Computed values

According to WC, a (0001) slab of Co (slab thickness of about 14 Å) has a total magnetic moment per atom of 1.66 μB per atom. At the GGA-PBEsol level, VGeO4 (Cmmm) shows a total magnetic moment per atom of 0.16 μB per atom. According to DFT-LDA, the (11-20) face of hexagonal BiMn (P63/mmc) (4.1 Å slab) has a total magnetic moment per atom of 1.49 μB per atom. As measured, Mn3Ge (D0_22, I4/mmm) has a saturation moment per atom of 0.23 μB (298 K, composition Mn3.4Ge). According to WC, Mn3Ge (Pm-3m) has a total magnetic moment per atom of 1.25 μB per atom. At the r2SCAN meta-GGA level, the (010) surface of RhCo (Amm2) (7.4 Å film) shows a total magnetic moment per atom of 1.50 μB per atom. In the lab, Fe2MgO4 (Fd-3m) shows a saturation moment per atom of 0.157 μB (spinel). According to GGA-PBEsol, magnesioferrite (Fe2MgO4) (remark: not the ground state; doubtful) has a total magnetic moment per atom of 1.34 μB per atom. In experiments on Fe0.6Ni0.4 (alloy, Fm-3m), the saturation moment per atom is 1.82 μB. At the GGA-PBEsol level, Fe3Ni2 (Immm) shows a total magnetic moment per atom of 1.75 μB per atom. According to PBE+D3(BJ), a nanosheet of rhombohedral InBiMnTe4 (R3m) (1-layer-thick film) has a total magnetic moment per atom of 0.70 μB per atom. According to rev-vdW-DF2, theophrastite (H2NiO2) has a total magnetic moment per atom of 0.40 μB per atom. At the DFT-LDA level, the (100) face of orthorhombic TaVO4 (Cmmm) (13.2 Å slab) shows a total magnetic moment per atom of 0.30 μB per atom. According to WC, the (010) face of orthorhombic VWO4 (Cmmm) (13.7 Å slab) has a total magnetic moment per atom of 0.36 μB per atom. According to WC, the (11-20) surface of FeMnSSe (R3m) (7.0 Å film) (remark: doubtful) has a total magnetic moment per atom of 0.96 μB per atom. According to MS2, tetragonal Ni2CdO4 (I41/amd) has a total magnetic moment per atom of 0.29 μB per atom. At the GGA-PBEsol level, the (001) face of Ni (7.0 Å slab) shows a total magnetic moment per atom of 0.69 μB per atom. According to GGA-PBEsol, the (001) face of tetragonal CoFe4 (I4/mmm) (14.1 Å slab) has a total magnetic moment per atom of 2.44 μB per atom. At the PBE+D3(BJ) level, orthorhombic Mn2CrO6 (Cmce) shows a total magnetic moment per atom of 0.89 μB per atom. According to RPBE, the (101) face of L10 FeNi (10.1 Å slab) has a total magnetic moment per atom of 1.67 μB per atom. At the GGA-PBE level, the (100) face of tetragonal FeMoCsP2 (I-4m2) (5.9 Å slab) shows a total magnetic moment per atom of 0.47 μB per atom. According to GGA-PBE, orthorhombic Co3FeMn2P3 (Amm2) has a total magnetic moment per atom of 0.89 μB per atom. At the revPBE level, the (010) face of orthorhombic RuTiO4 (Cmmm) (6.7 Å slab) shows a total magnetic moment per atom of 0.29 μB per atom. According to GGA-PBEsol, Ru2CoSn (Fm-3m) has a total magnetic moment per atom of 0.70 μB per atom. At the GGA-PBE level, the (0001) face of trigonal Co2Fe (P-3m1) (6.2 Å slab) shows a total magnetic moment per atom of 2.00 μB per atom. According to GGA-PBEsol, the (100) surface of Ti3Cr2N5 (C2/m) (16.7 Å film) has a total magnetic moment per atom of 0.24 μB per atom. At the GGA-PBEsol level, the (100) face of tetragonal MnRbTe2 (I-4m2) (4.3 Å slab) shows a total magnetic moment per atom of 1.00 μB per atom. Measurements on Fe0.25Co0.25Ni0.25Pd0.25 (alloy, Fm-3m) find a saturation moment per atom of 1.458 μB (50 K, isothermal magnetization curve). According to GGA-PBEsol, FeCoPdNi (Pm) has a total magnetic moment per atom of 1.34 μB per atom. At the r2SCAN meta-GGA level, the (001) face of monoclinic Ni5Pd (P2/m) (12.2 Å slab) shows a total magnetic moment per atom of 0.70 μB per atom. At the GGA-PBEsol level, the (100) surface of MnFe6 (C2/m) (8.9 Å film) shows a total magnetic moment per atom of 2.28 μB per atom. When Fe2GaO4 (Fd-3m) is measured, the saturation moment per atom is 0.667 μB (spinel, slowly cooled). According to GGA-PBE, Fe2GaO4 (Fd-3m) has a total magnetic moment per atom of 1.29 μB per atom. According to AM05, the (110) face of tetragonal NiCoFe2 (P4/mmm) (4.1 Å slab) (remark: doubtful: the cells may differ in a second way, such as a distortion that only some of them made, so their differences needn't come from the stated change) has a total magnetic moment per atom of 2.03 μB per atom. According to GGA-PBEsol, Fe3Rh3Si2Ge (P-6) has a total magnetic moment per atom of 0.93 μB per atom. At the GGA-PBE level, orthorhombic MoCo5W2 (Cmmm) shows a total magnetic moment per atom of 0.20 μB per atom. According to optB86b-vdW, Co2CuAg (Pmm2) has a total magnetic moment per atom of 0.80 μB per atom.